When Cs2CoSeSF (Cm) (+1% uniaxial strain along [11-20]) is calculated with r²SCAN+rVV10, the volume is 22.9 Å³ per atom. We ran rSCAN on NiAs-type TiTe (P63/mmc) (at 3 GPa) and found that its volume is 20.5 Å³ per atom. As measured, TiTe (P63/mmc) at ambient pressure has a volume of 20.34 Å³/atom (diffraction). We ran DFT (r2SCAN) on Y2Ba2Ge2O (I4/mmm, #139) and found that its volume is 27.6 Å³ per atom. When wurtzite CdS (P63mc) (+1% uniaxial strain along [1-100]) is calculated with DFT (PBEsol), the volume is 24.9 Å³ per atom. In experiments on unstrained CdS (P63mc), the volume is 25.12 Å³/atom (diffraction). We ran PET-OMAD-S (machine-learned potential) on Mg3AuRh4 (I4_1/amd, #141) (10 GPa) and found that its volume is 13.8 Å³ per atom. When C6H4F4Br2As2 (P-1) is calculated with DFT-LDA, the volume is 14.3 Å³ per atom. When ZrSe (P6_3/mmc, #194) is calculated with DFT (PBEsol) (remark: doubtful), the volume is 19.3 Å³ per atom. When gupeiite (Fe3Si) (FM state) is calculated with DFT (PBEsol), the volume is 10.7 Å³ per atom. In experiments on Fe3Si (Fm-3m), the volume is 11.24 Å³/atom (diffraction). We ran DFT (r2SCAN) on Mg3SnSe2Te2 (P4/mmm) and found that its volume is 25.4 Å³ per atom. We ran DFT (r2SCAN) on chalcopyrite GaCuS2 (-1.2% isotropic strain within the (110) plane) and found that its volume is 18.3 Å³ per atom. Experimentally, unstrained GaCuS2 (I-42d) has a volume of 18.75 Å³/atom (diffraction). When C10H10F6BrN2P (C2/m, #12) is calculated with r²SCAN+D3(BJ), the volume is 11.5 Å³ per atom. We ran r²SCAN+D3(BJ) on AlZr3N (Cmcm, #63) and found that its volume is 17.3 Å³ per atom. We ran DFT (PBEsol) on perovskite MnTlF3 ([001] axis strained uniaxially by -1%) and found that its volume is 14.8 Å³ per atom. We ran DFT (PBEsol) on ordered Sn0.5Ge0.5Se0.5Te0.5 (Pmmm, #47) (1 GPa) and found that its volume is 25.9 Å³ per atom. When Ga2AlTi6N3 (C2/m, #12) (C2/m chemical order, 67% hetero-pairs) is calculated with DFT (r2SCAN), the volume is 13.0 Å³ per atom. When B2 CdCa is calculated with DFT (r2SCAN), the volume is 27.8 Å³ per atom.